Computed values

GFN1-xTB (tight binding) predicts that orthorhombic C in No. 69 (+3% shear, axes [010] and [001]) (remark: without LO-TO splitting) has a highest-frequency Γ mode without LO–TO splitting of 1501 cm-1. In the lab, C (Fmmm) shows a highest zone-centre phonon of 1584 cm⁻¹ (nanostructure, Raman).
PET-MAD-S 1.6 (machine-learned potential) gives trigonal Ga2AlP3 in No. 156 (remark: without LO-TO splitting) a highest-frequency Γ mode without LO–TO splitting of 441 cm-1.